DFT results

| Crystal | Symmetry | Case | Functional | Result | measured |
|---|---|---|---|---|---|
| GeHf₃O₈ | P2/m, #10 | - | MACE-MPA-0 (machine-learned potential) | K_0 200 GPa | - |
| Cd₃STe₂ | Cm, #8 | at a pressure of 1 GPa | PBE | cell volume per atom 32 Å³/atom | - |
| CsCl-type AuZn | - | - | PBE | K_0 119 GPa | bulk modulus 131.5 GPa (single crystal, from measured elastic constants) |
| Co₉Ni₂Pt | P4/mmm, #123 | - | PET-OMat-S (machine-learned potential) | lowest zone-center optical phonon frequency (negative if imaginary) 94.68 cm⁻¹ | - |
| C₂GeSi | R3m, #160 | -1% (112̄0) biaxial strain | PBEsol | E_strain 3.654 meV per atom; mean in-plane normal stress in the tension-positive convention -5.241 GPa | - |
| CoNi₂PtSi₄ | Pm, #6 | +2% (010) biaxial strain | PET-OMat-S (machine-learned potential) | cell volume per atom 13 Å³/atom | - |
| Mo₃W | R3̄m, #166 | +2.4% uniaxial strain parallel to [11̄00] | EAM (force field) | cell volume per atom 16 Å³/atom | - |
| MoReS₄ | - | 2D sheet | LDA (VWN) | N(E) within ~0.2 eV of E_F 0.555 states/eV per atom | - |
| MnFe2Co9 | P4/mmm | - | PET-OMat-S (machine-learned potential) | E_form 0.0 eV/atom | - |
| Cd₃Se₂Te₄Zn₃ | P3m1, #156 | +2% uniaxial strain parallel to [11̄00] | PBE+D3(BJ) | calculated energy gap 0.2 eV | - |
| VRuO4 | Cmmm | on the lattice of NbRuO4 | r2SCAN | N(E) within ~0.2 eV of E_F 0.456 states/eV per atom; spin polarization around the Fermi energy -43.25 %; largest atomic spin magnetic moment 1.464 μ_B | - |
| CuAl2-type CrSb₂ | I4/mcm, #140 | ferromagnetically ordered | PBE | E_form 0.1 eV/atom | - |